crystal	symmetry	theory	result	lab value
orthorhombic barium gallate (BaGa₂O₄)	Cccm, no. 66	r2SCAN meta-GGA	computed minimum vertical gap between the valence and conduction bands 3.48 eV	-
trigonal KBe₂ReN₄	P3, no. 143	HSE06 hybrid DFT	computed minimum vertical gap between the valence and conduction bands 3.53 eV	-
Ba2BiSbO6	R-3	DFT (PBE)	computed minimum vertical gap between the valence and conduction bands 2.59 eV	-
alpha′-NaV₂O₅	-	HSE06 hybrid DFT	computed minimum vertical gap between the valence and conduction bands 1.56 eV	optical gap 0.9 eV (single crystal, 300 K, ellipsometry)
NaTaO3	Im-3	r2SCAN meta-GGA	computed minimum vertical gap between the valence and conduction bands 3.17 eV	NaTaO3 (perovskite, Pnma): band gap 4.0 eV (approximate)
monoclinic AgAlCl₅	C2/m, no. 12	r2SCAN+rVV10	computed minimum vertical gap between the valence and conduction bands 0.71 eV	-
orthorhombic CsGaS₂	I222, no. 23	HSE06 hybrid DFT	computed minimum vertical gap between the valence and conduction bands 4.01 eV	-
monoclinic K₃AgAu₂Bi₂	Pm, no. 6	HSE06 hybrid DFT	computed minimum vertical gap between the valence and conduction bands 0.69 eV	-
rhombohedral LiY₂CuSe₄	R-3m, no. 166	HSE06 hybrid DFT	computed minimum vertical gap between the valence and conduction bands 1.93 eV	-
Cu2B2SeS3	P2221	HSE06 hybrid DFT	computed minimum vertical gap between the valence and conduction bands 2.68 eV	-
rock-salt potassium fluoride	-	r2SCAN0	computed minimum vertical gap between the valence and conduction bands 9.49 eV; crystallographic density D_x 2.60 g/cm^3; decomposition energy (negative if stable) -636 meV per atom	band gap 11.0 eV (rock-salt, approximate), density 2.481 g/cm³ (NaCl type, 293 K)
monoclinic gallium phosphate (GaPO₄)	C2, no. 5	HSE06 hybrid DFT	computed minimum vertical gap between the valence and conduction bands 6.70 eV	GaPO4 (P3121): band gap 7.1 eV
NaSrBi	P-62m	HSE06 hybrid DFT	computed minimum vertical gap between the valence and conduction bands 0.80 eV; bandgap calculated with spin–orbit coupling (SOC) 0.29 eV	-
orthorhombic Hg₂SnSe₄	Pmn2₁, no. 31	HSE06 hybrid DFT	computed minimum vertical gap between the valence and conduction bands 1.08 eV	-
BiCdS2Br	C2/m	HSE06 hybrid DFT	computed minimum vertical gap between the valence and conduction bands 2.61 eV	-
monoclinic CaTi₂O₅	C2/m, no. 12	r2SCAN meta-GGA	computed minimum vertical gap between the valence and conduction bands 3.16 eV	-
NaNbS2	P63/mmc	DFT (PBE)	computed minimum vertical gap between the valence and conduction bands 1.36 eV	-
Pd2OF2	C2/c	r2SCAN meta-GGA	computed minimum vertical gap between the valence and conduction bands 0.19 eV	-
monoclinic Na(NH₃)NH₂	Cc, no. 9	r2SCAN meta-GGA	computed minimum vertical gap between the valence and conduction bands 2.53 eV	-
Re3Se3SBr	P-1	HSE06 hybrid DFT	computed minimum vertical gap between the valence and conduction bands 1.79 eV	-
baddeleyite-type lutetium oxyfluoride	-	HSE06 hybrid DFT	computed minimum vertical gap between the valence and conduction bands 6.55 eV	-
hexagonal NaRhGeO₄	P-6, no. 174	r2SCANh	computed minimum vertical gap between the valence and conduction bands 3.24 eV; crystallographic density D_x 6.24 g/cm^3	-
tetragonal niobium oxytrichloride (NbOCl₃)	P-42₁m, no. 113	r2SCAN+rVV10	computed minimum vertical gap between the valence and conduction bands 3.22 eV	-
tetragonal LiCd₂InTe₄	I-42m, no. 121	HSE06 hybrid DFT	computed minimum vertical gap between the valence and conduction bands 1.93 eV; crystallographic density D_x 5.16 g/cm^3; decomposition energy (negative if stable) 0 meV per atom	-